Calculated properties

Crystal & Space group & Case & Functional & Remark & Result & observed \\
\hline
ScAlO$_3$ & C2/m & (001) biaxial strain, ε$_∥$ = +1.5%, ε$_⊥$ = 0 & DFT-LDA & - & total energy per atom referenced to zero strain 6.116 meV/atom; mean in-plane stress σ$_∥$ (positive = tensile) 6.738 GPa & - \\
GeSi$_7$ & R3 & biaxially strained by +1.6% in the (0001) plane & DFT (PBEsol) & doubtful & electronic DOS in a window of about ±0.2 eV centered on the Fermi energy 0.120 states/eV per atom & - \\
AgCrMo$_3$O$_8$ & Cm & - & r2SCAN meta-GGA & - & largest atomic spin magnetic moment 3.020 μ_B & - \\
Ba4FeNiO8 & Pc & - & DFT (PBEsol) & - & net magnetization 0.43 Bohr magnetons per atom & - \\
MgZnSSe & P3m1 & - & DFT (PBEsol) & without LO-TO splitting & highest Γ-point phonon frequency 350 1/cm & - \\
CsSnClI2 & Pmmm & -1% uniaxial strain along [010] & DFT (PBE) & - & effective mass of electrons 0.80 m_0 & - \\
CdZnGa$_4$O$_8$ & F$\bar{4}$3m & - & MACE-MPA-0 (machine-learned potential) & - & v$_L$ (polycrystal) 6.245 km/s; isotropic aggregate V$_S$ 3.139 km/s; Debye temperature derived from elastic moduli 466.3 K & - \\
SnGe$_5$N$_8$ & F$\bar{4}$3m & - & HSE06@PBE & - & computed minimum direct band gap 2.584 eV & - \\
Pb$_3$SnTi$_2$O$_9$ & P4/mmm & - & DFT (PBE) & - & cell volume per atom 13.0 Å3/atom & - \\
Ge2Y2Te5 & P-3m1 & - & HSE06 hybrid DFT & - & computed band gap 1.27 eV & - \\
Sb$_8$Se$_3$Te & P3m1 & - & PBE+D3(BJ) & - & computed band gap 0.00 eV & - \\
ZrSi$_2$O$_6$ & C222 & biaxially strained by -1.2% in the (001) plane & DFT (PBEsol) & - & cell volume per atom 17.0 Å3/atom & - \\
InAlN$_2$ & P3m1 & uniaxial strain ∥ [0001]: +1.5% & DFT (PBEsol) & doubtful & average electronic part of the relative permittivity 6.652 & - \\
TiTaRu$_2$ & Fm$\bar{3}$m & pressure: 12 GPa & LDA+SOC & doubtful & electronic DOS in a window of about ±0.2 eV centered on the Fermi energy 0.807 states/eV per atom & - \\
BaSrZr2O6 & Amm2 & +1.2% uniaxial strain along [001] & DFT (PBEsol) & - & longest Zr–neighbour distance in the first coordination sphere 2.128 Å; avg. transverse strain ε$_T$ -0.312 % & - \\
AsTaCl8 & P2 & - & r2SCAN meta-GGA & - & effective mass of electrons 2.02 m_0 & - \\
Ge$_5$Si$_{11}$ & Pm & biaxially strained by -1% in the (001) plane & PBE0@PBE & - & computed minimum direct band gap 1.635 eV & - \\
Cs$_2$GeCl$_6$ & Fm$\bar{3}$m & biaxially strained by -0.75% in the (001) plane & PET-MAD-S 1.6 (machine-learned potential) & - & cell volume per atom 30.3 Å3/atom & unstrained Cs2GeCl6 (Fm-3m): volume = 29.56 Å³/atom (diffraction) \\
cubic perovskite CsZnF$_3$ & - & - & DFT (PBEsol) & without LO-TO splitting & highest Γ-point phonon frequency 295 1/cm & - \\
6H-SiC & P63mc & - & r2SCAN meta-GGA & - & computed minimum direct band gap 3.568 eV & SiC (cubic, F-43m): smallest direct gap = 6.0 eV (300 K) \\
KInClBr & P4mm & at the lattice parameters of TlInClBr & DFT (PBEsol) & - & computed minimum direct band gap 2.692 eV & - \\
ScInN2 & Imma & - & PBE0+D3(BJ)-ATM & - & computed band gap 2.28 eV & - \\
Al$_4$As$_3$Sb & Pmm2 & - & DFT (PBE) & - & longest Sb–neighbour distance in the first coordination sphere 2.662 Å & - \\
SnGe3Si2N8 & Pm & - & PET-MAD-S 1.6 (machine-learned potential) & - & Debye temperature derived from elastic moduli 578.6 K & - \\